DFT results

Formula  Space group  observed  Method  ΔEf [eV/atom]
O₄SrYb₃  Pm3̄m  -  DFT-r2SCAN  -3.1
C₄K₂Mg  Pn3̄m  -  DFT-r2SCAN  0.2
AgBr₅Pd₂  C2/c  -  r2SCAN+rVV10  -0.4
CoNiO₆Se₂  P2₁/c  -  DFT-r2SCAN  -1.0
Be₃Mo  R3̄m  -  DFT-PBE  -0.2
Si₃Sr₅  I4/mcm  formation enthalpy = -350 kJ/mol, or -0.454 eV/atom (powder, 298 K, Knudsen effusion mass spectrometry and weight loss)  DFT-PBE  -0.4
La₄O₄Se₃  Amm2  -  HSE06+D3  -3.1
K4Mn2SnAs4  I-42m  -  r2SCAN+rVV10  -0.5
Ba2PdPt2B2  Cmcm  -  DFT-r2SCAN  -0.5
NaPbPt  P4/nmm  -  DFT-r2SCAN  -0.3
Cr₃LiO₈Te  R3m  -  r2SCAN+U  -2.0
LiTi2S4  Fd-3m  -  DFT-PBE  -1.4
hexagonal La2O2S  P-3m1  formation enthalpy = -1724 kJ/mol (powder, average of compiled experimental values)  r2SCAN+rVV10  -3.5
LiFeF4  Cmc21  -  r2SCAN+U  -2.7
LiMgCuSi  F-43m  -  DFT-PBE  -0.1
cubic double perovskite MnO₆Sr₂W  -  -  r2SCAN+U  -2.8